Crystal; Space group; Case; measured; Method; Result
zinc-blende ZnS; F-43m, cubic; at 2.5 GPa; ZnS (zincblende, F-43m) at ambient pressure: electron mass = 0.34 m_e (average mass at zone centre); rSCAN; mean electron mass 0.20 electron masses
Ru₃Ag; P4/mmm, tetragonal; -; -; DFT (PBEsol); "elastic constant C13 189.8 GPa; elastic constant C33 320.8 GPa; elastic constant C44 137.4 GPa; Drude plasma energy (mean over directions) 6.897 eV; Drude plasma energy (in the basal plane) 7.685 eV; Drude plasma energy (along c) 4.960 eV"
cristobalite-type boron arsenate; I-4, tetragonal; -; -; PBE+D3(BJ); computed band gap 4.35 eV
N-phase sodium niobate; -; -; -; DFT (PBEsol); "shear modulus (Hill average) 52.80 GPa; Young's modulus (Hill average) 137.8 GPa; elastic constant C11 213.3 GPa; elastic constant C12 77.41 GPa; elastic constant C13 69.16 GPa; elastic constant C33 200.1 GPa"
AlNi; R-3m; -; "AlNi (Pm-3m): Young's modulus = 184 GPa (single crystal, aggregate average of measured single-crystal constants); AlNi (B2, Pm-3m): shear modulus = 71.5 GPa (298 K)"; DFT (PBEsol); "density of states within about 0.2 eV of the Fermi level 0.391 states/eV per atom; mean Fermi velocity 6.435 10⁵ m/s; shear modulus (Hill average) 66.55 GPa; Young's modulus (Hill average) 174.7 GPa; elastic constant C11 239.9 GPa; elastic constant C12 106.4 GPa"
α-quartz silica; P3₁21, trigonal; biaxial ε∥ = +2.4%, (0001) plane; unstrained SiO2 (P3221): volume = 12.58 Å³/atom (298 K, diffraction); BKS (force field); volume 13.2 Å³ per atom
CdHgS₂; P-4m2, tetragonal; -; -; DFT (PBEsol); volume 25.2 Å³ per atom
Ge₃Si; P-4m2, tetragonal; -; -; revPBE; energy of formation 0.02 eV per atom
RuNiSi2; P4/mmm; -; -; DFT (PBEsol); elastic Debye temperature 477.6 K
CaIrSi₃; I4mm, tetragonal; -; -; DFT (PBE); volume 17.7 Å³ per atom
WMoCGe; P3m1, trigonal; -; -; MACE-MPA-0 (machine-learned potential); volume 12.8 Å³ per atom
Nb₂CN; P-6m2, hexagonal; lattice parameters set to Zr₂CN values; -; DFT (r2SCAN); density of states within about 0.2 eV of the Fermi level 0.462 states/eV per atom
TiNbCN; P4/mmm; -; -; MACE-MPA-0 (machine-learned potential); bulk modulus 303 GPa
NaCl-type lanthanum monotelluride; -; at 3 GPa; LaTe (Fm-3m) at ambient pressure: volume = 33.11 Å³/atom (diffraction); DFT (r2SCAN); volume 32.7 Å³ per atom
Ta₂VCN₂; P3m1, trigonal; -; -; SevenNet-0 (machine-learned potential); energy of formation -0.70 eV per atom
4H-Ag; P63/mmc; started as P63/mmc; -; PBE+SOC; density of states within about 0.2 eV of the Fermi level 0.268 states/eV per atom